AgC4N3 (silver tricyanomethanide) (Ima2, orthorhombic) was studied in DFT-HSE06, where its calculated band-gap energy equals 4.67 eV. Within DFT-HSE06, In4SeS5 (Imma, orthorhombic) is found to have a calculated band-gap energy of 1.36 eV. Within DFT-HSE06, Cu2CdGeTeS3 (Cm, monoclinic) is found to have a calculated band-gap energy of 1.20 eV. BaRu2Sb2 (I4/mmm) was studied in DFT-r2SCAN, where its calculated band-gap energy equals 0.00 eV. Within DFT-HSE06, ErAgSe2 (P2_12_12_1, orthorhombic) (remark: 4f levels left out) is found to have a calculated band-gap energy of 1.96 eV. HoNi4Zn8 (I4/mmm) was studied in DFT-r2SCAN (remark: 4f levels left out), where its calculated band-gap energy equals 0.00 eV. Sr2BeO3 (Cmce, orthorhombic) was studied in DFT-HSE06, where its calculated band-gap energy equals 5.50 eV. BaPb3O4 (P-62c) was studied in DFT-HSE06, where its calculated band-gap energy equals 2.91 eV. LiAlF4 (P21/c) was studied in DFT-HSE06, where its calculated band-gap energy equals 10.28 eV. Within r2SCANh, Y7NiNb8O32 (P1, triclinic) is found to have a calculated band-gap energy of 1.59 eV. VTe (vanadium monotelluride) (P4/nmm, tetragonal) was studied in DFT-HSE06, where its calculated band-gap energy equals 0.43 eV. Within DFT-HSE06, HfNF (P2_1/c, monoclinic) is found to have a calculated band-gap energy of 3.67 eV. Ba2Y2Zn8O13 (Cm) was studied in DD-RSH-CAM with spin-orbit coupling, where its calculated band-gap energy equals 4.63 eV. Within DFT-HSE06, Y3GaO6 (R-3, rhombohedral) is found to have a calculated band-gap energy of 5.90 eV. In experiments on Y3GaO6 (Cmc21), the band gap is 5.49 eV (powder, UV-visible absorption). Within DFT-r2SCAN, Zr10Ir3Pt3 (P-62m, hexagonal) is found to have a calculated band-gap energy of 0.00 eV. Within DFT-HSE06, Ge2Te3 (C2/m, monoclinic) is found to have a calculated band-gap energy of 1.26 eV. CsAuTe (Pmma, orthorhombic) was studied in DFT-HSE06, where its calculated band-gap energy equals 1.78 eV. BiTaO4 (Pbcn) was studied in DD-r2SCANH with spin-orbit coupling, where its calculated band-gap energy equals 3.90 eV. In the lab, BiTaO4 (P-1) shows a band gap of 2.77 eV (powder, UV-visible diffuse reflectance). Er4Cu5P7 (I-42m, tetragonal) was studied in DFT-HSE06 (remark: 4f levels left out), where its calculated band-gap energy equals 0.00 eV. Within DFT-HSE06, Pr5Ge3O13 (P6_3/m, hexagonal) (remark: 4f levels left out) is found to have a calculated band-gap energy of 0.00 eV. Ca5Ga6O14 (Cmc21) was studied in DFT-HSE06, where its calculated band-gap energy equals 4.90 eV. GaAl2Sb3 (Cc, monoclinic) was studied in DD-r2SCANH with spin-orbit coupling, where its calculated band-gap energy equals 1.44 eV. ThOSe (thorium oxyselenide) (P4/nmm, tetragonal) was studied in DFT-HSE06, where its calculated band-gap energy equals 1.55 eV. In experiments on it, the band gap is 1.65 eV (single crystal, single-crystal optical absorption). Within DFT-HSE06, Ge3P4 (P-43m, cubic) is found to have a calculated band-gap energy of 0.78 eV. Y16Hf15GeO56 (R-3m, rhombohedral) was studied in DFT-HSE06, where its calculated band-gap energy equals 4.83 eV. Within DFT-HSE06, LiTa3O8 (Cmmm, orthorhombic) is found to have a calculated band-gap energy of 4.25 eV. Within r2SCAN0, Sc8VSi7O28 (Cm, monoclinic) is found to have a calculated band-gap energy of 4.32 eV. Within DFT-HSE06, DyAg16Ga8Al7Te32 (I-4, tetragonal) (remark: 4f levels left out) is found to have a calculated band-gap energy of 1.66 eV. Ca7MgGe16O40 (P1) was studied in DFT-HSE06, where its calculated band-gap energy equals 4.60 eV. Within DD-r2SCANH with spin-orbit coupling, MgZnO2 (P3m1) is found to have a calculated band-gap energy of 4.98 eV. Measurements on MgZnO2 (alloy, P63mc) find a band gap of 4.5 eV (film). Within DFT-HSE06, ZnInON (Pca2_1, orthorhombic) is found to have a calculated band-gap energy of 1.35 eV. K3Zn2O4 (C2/c, monoclinic) was studied in DFT-HSE06, where its calculated band-gap energy equals 0.00 eV.